First-principles data

Within LDA, SnSe2 in R-3m (remark: doubtful: it relaxed to a cell whose proportions differ from the given one's by over 8%) is found to have an atomic volume of 25.2 Å3/atom. In experiments on SnSe2 (P-3m1), the volume is 25.74 Å³/atom (diffraction). A15 Nb<sub>3</sub>Rh (+2% biaxial strain in the (111) plane, other dimensions held) was studied in HSE (remark: without LO-TO splitting), where its top zone-centre optical mode equals 308 cm⁻¹. In2 Ni1 in No. 225 was studied in r²SCAN, where its bulk elastic modulus equals 92 GPa. Within r²SCAN, HfPt5 in Cmmm is found to have a density of electronic states g(E) within roughly 0.2 eV on either side of the Fermi level of 0.685 states/eV per atom. Ir1 Ni3 Rh5 in No. 157 (on the lattice of Co5IrNi3) was studied in LDA, where its density of electronic states g(E) within roughly 0.2 eV on either side of the Fermi level equals 1.309 states/eV per atom. Within r²SCAN, Sr1 Zn2 in No. 141 is found to have a ρ<sub>0λ</sub> along c of 15.54 10⁻¹⁶ Ω m². Pd4 Sb4 Zr3 in No. 121 was studied in DD-r2SCANH, where its computed E<sub>g</sub> equals 1.01 eV. NaPbIrH6 in P3m1 was studied in mBJ (remark: doubtful), where its reciprocal of the direction-averaged inverse hole effective mass equals 2.215 m_e. Within r²SCAN, RbK3O2 in P-4m2 is found to have a formation energy from the elements of -1.16 eV/atom. Hf1 O4 Ti1 in No. 141 (on the lattice of HfSiO4) was studied in PBEsol+DMFT, where its computed E<sub>g</sub> equals 5.51 eV. Experiment gives Hf1 O4 Ti1 (orthorhombic, Pbcn) an optical gap of 3.42 eV (film, annealed, indirect allowed transition, XPS Hf:Ti 0.38:0.62, optical absorption). Ca1 Co4 Ge4 Sr1 in No. 65 was studied in GGA-PBEsol, where its formation energy from the elements equals -0.49 eV/atom. Within r2SCAN+SOC, Ge1 Te4 Ti1 in No. 18 (remark: doubtful: it includes the strain energy of another functional's geometry) is found to have an energy relative to the composition-weighted average of GeTe<sub>2</sub> and TiTe<sub>2</sub> in their Pbcn forms of 20.63 meV per atom.